Simulation summary

r2SCAN run on Sr₃Tl₆As₄P₂ (P1̄) finished: enthalpy of formation = -0.51 eV per atom
PBEsol run on ordered La₂Zn₀.₅Cd₀.₅As₄ (I4̄2m) finished: enthalpy of formation = -0.91 eV per atom
r2SCAN+rVV10 run on ordered GeS₀.₂₅Se₀.₇₅ (Cmc2₁), free-standing 2D crystal, 1L nanosheet (remark: doubtful: it relaxed to a cell whose proportions differ from the given one's by over 8%) finished: enthalpy of formation = -0.11 eV per atom
PBEsol run on LaRhCuZn (R3m) finished: enthalpy of formation = -0.40 eV per atom
r2SCAN run on InPd₄Sb₃ (Imm2) finished: enthalpy of formation = -0.48 eV per atom
MACE-MPA-0 (machine-learned potential) run on WPt₂Si₃ (Pmc2₁) finished: enthalpy of formation = -0.50 eV per atom
PBEsol run on Co₂Pt₂Cu₅ (Imm2) finished: enthalpy of formation = 0.00 eV per atom
vdW-DF2 run on monoclinic V₆C₅ (C2/m) (remark: doubtful: it includes the strain energy of another functional's geometry) finished: enthalpy of formation = -0.53 eV per atom
HSE06 run on Hf₂GaN (R3m) (remark: doubtful: it includes the strain energy of another functional's geometry) finished: enthalpy of formation = -1.15 eV per atom
MS-PBEl run on Ti2Os3RuSi2 (Pn-3m) finished: enthalpy of formation = -0.71 eV per atom
PET-OMat-S (machine-learned potential) run on Ca₄Ir₄Ru₃Au (P2/m) finished: enthalpy of formation = -0.26 eV per atom
PET-MAD-S 1.6 (machine-learned potential) run on Ta₃Mo₈ (C2/m) finished: enthalpy of formation = -0.13 eV per atom
HSE06 run on ZnWO₄ (I4₁/a) finished: enthalpy of formation = -1.83 eV per atom; vs measured: ZnWO4 (P2/c): formation enthalpy = -1231 kJ/mol (298 K, Kubaschewski's thermochemical tables)
LDA run on ordered In₀.₈Al₀.₂P₀.₂As₀.₈ (I4̄m2) (remark: doubtful: it includes the strain energy of another functional's geometry) finished: enthalpy of formation = -0.24 eV per atom
r2SCAN+rVV10 run on CoNi₂Si₆ (C2/m) (remark: doubtful: it includes the strain energy of another functional's geometry) finished: enthalpy of formation = -0.43 eV per atom
PBEsol run on SnGe₅Se₃S₃ (Cm) finished: enthalpy of formation = -0.29 eV per atom
TM run on CaGe₂P₂ (R3̄m), free-standing 2D crystal, 1L nanosheet (remark: doubtful: it includes the strain energy of another functional's geometry) finished: enthalpy of formation = -0.36 eV per atom
r2SCAN+SOC run on IrF₃ (R3̄c) (remark: doubtful: it includes the strain energy of another functional's geometry) finished: enthalpy of formation = -1.55 eV per atom; vs measured: formation enthalpy = -1013 kJ/mol for Ir2F6 (0 K)
HSE06 run on Hf₅Bi₄ (I4/m) (remark: doubtful: it includes the strain energy of another functional's geometry) finished: enthalpy of formation = -0.23 eV per atom
r2SCAN run on Ti₅VGa₆ (Immm) finished: enthalpy of formation = -0.49 eV per atom
revTPSS run on Pb₆Se₅Te (C2/m) (remark: doubtful: it includes the strain energy of another functional's geometry) finished: enthalpy of formation = -0.54 eV per atom
r2SCAN run on TiRhPtAu (I-4m2) finished: enthalpy of formation = -0.65 eV per atom
WC run on Ti2TaGe6 (C222) (remark: doubtful: it includes the strain energy of another functional's geometry) finished: enthalpy of formation = -0.45 eV per atom
PBEsol run on Mg₆Cd₂Zn₄Te₉S₃ (Pm) finished: enthalpy of formation = -0.64 eV per atom